Simulation summary

Ga3AlIn4S4Se4 (Pm) by r2SCAN+D4 -> mh* (harmonic average over directions) 0.338 m₀
MgGeO3 (C2/m) by RPBE -> mh* (harmonic average over directions) 3.193 m₀
ZnHgS2 (P3m1) by DFT-PBEsol -> mh* (harmonic average over directions) 0.171 m₀, arithmetic mean of the Voigt and Reuss shear moduli 22.34 GPa, Young's modulus E in the Hill approximation 60.27 GPa, elastic stiffness constant C11 91.03 GPa, elastic stiffness constant C12 50.78 GPa
Lu2LaCs3S6 (C2/m) by DFT-r2SCAN -> mh* (harmonic average over directions) 0.645 m₀, energy relative to the composition-weighted average of CsLuS2 and CsLaS2 in their R-3m forms 11.99 meV per atom
Y2Sc6AlInN10 (P1) by vdW-DF-C09 -> mh* (harmonic average over directions) 0.504 m₀
GaCuSeTe (Cc) by DFT-PBE (remark: doubtful: the gap is so narrow that the bands may be inverted) -> mh* (harmonic average over directions) 0.081 m₀
InSc5N6 (C2/m) by DFT-PBE -> mh* (harmonic average over directions) 0.477 m₀
1T-GeI2, 2D sheet, 1 layer by rev-vdW-DF2 (remark: doubtful) -> mh* (harmonic average over directions) 0.856 m₀
PbSbAsO6 (P312) by r2SCAN+rVV10 -> mh* (harmonic average over directions) 0.635 m₀, energy relative to the composition-weighted average of PbSb2O6 and PbAs2O6 in their P-31m forms 15.09 meV per atom
HfBr4 (P2/c) by DFT (LDA) (remark: doubtful) -> mh* (harmonic average over directions) 1.131 m₀
Hf2GeSiO8 (I-4) by DFT-PBEsol (remark: doubtful) -> mh* (harmonic average over directions) 1.408 m₀
Ca2AsCl (P3m1) by DFT-PBE (remark: doubtful) -> mh* (harmonic average over directions) 1.014 m₀
MgZn2O3 (Cmc21) by DFT-PBE -> mh* (harmonic average over directions) 0.772 m₀
GaAlIn3Sb5 (Cm) by DFT-r2SCAN -> mh* (harmonic average over directions) 0.064 m₀, energy relative to the composition-weighted average of GaAl4Sb5 and GaIn4Sb5 in their Imm2 forms 2.332 meV per atom
Al2Ga2InAs5 (Cm) by AM05 -> mh* (harmonic average over directions) 0.096 m₀
Mg3SbAs (C2/m) by PBE+D3(BJ) -> mh* (harmonic average over directions) 0.160 m₀
Ge2BiSbSe5 (Cm) by DFT-PBEsol (remark: doubtful: the gap is so narrow that the bands may be inverted) -> mh* (harmonic average over directions) 0.273 m₀
half-Heusler NiHfSi by DFT-PBEsol -> mh* (harmonic average over directions) 0.710 m₀, arithmetic mean of the Voigt and Reuss shear moduli 94.09 GPa, Young's modulus E in the Hill approximation 237.8 GPa, elastic stiffness constant C11 294.2 GPa, elastic stiffness constant C12 104.8 GPa
AlIn4P3As2 (R3m) by DFT-r2SCAN -> mh* (harmonic average over directions) 0.170 m₀
3R-MoS2 (R3m) by PBE+D3(BJ) -> mh* (harmonic average over directions) 0.687 m₀ [expt.: MoS2 (2H, P63/mmc): hole mass 0.8 m_e (in the basal plane, 20 K, ARPES)]
AlGaIn4N6 (Cm) by mBJ -> mh* (harmonic average over directions) 0.505 m₀
Zn5MgO6 (P31m) by DFT-PBEsol -> mh* (harmonic average over directions) 0.588 m₀, arithmetic mean of the Voigt and Reuss shear moduli 40.35 GPa, Young's modulus E in the Hill approximation 110.6 GPa, elastic stiffness constant C11 198.7 GPa, elastic stiffness constant C12 120.4 GPa
ZnSc2O4 (Fd-3m) by DFT-PBE -> mh* (harmonic average over directions) 0.970 m₀, arithmetic mean of the Voigt and Reuss shear moduli 74.68 GPa, Young's modulus E in the Hill approximation 191.8 GPa, elastic stiffness constant C11 225.4 GPa, elastic stiffness constant C12 109.2 GPa, elastic stiffness constant C44 88.29 GPa
AlInMgO4 (R3m) by DFT-PBE -> mh* (harmonic average over directions) 2.551 m₀
Ga5InSe6 (Cm) by r2SCAN+D3(BJ) -> mh* (harmonic average over directions) 0.297 m₀
BiNaCl4 (C2/m) by DFT-r2SCAN (remark: doubtful) -> mh* (harmonic average over directions) 2.181 m₀
Zr2SSe3 (Cm) by r2SCAN+D3(BJ) -> mh* (harmonic average over directions) 0.391 m₀
ZnHgSSe (R3m) by DFT-PBE (remark: doubtful: the gap is so narrow that the bands may be inverted) -> mh* (harmonic average over directions) 0.080 m₀
Al6P2As3Sb (Cm) by DFT-PBEsol -> mh* (harmonic average over directions) 0.295 m₀
TeMoO6 (P4/mmm) by DFT-r2SCAN (remark: doubtful) -> mh* (harmonic average over directions) 1.383 m₀
Ni2Cl3Br (C2/m), 2D sheet, 2 layers by DFT (LDA) -> mh* (harmonic average over directions) 0.849 m₀, largest single-site spin moment (m_max) 1.376 Bohr magnetons
CdSnSi2O7 (C2) by PBE+D3(BJ) -> mh* (harmonic average over directions) 1.874 m₀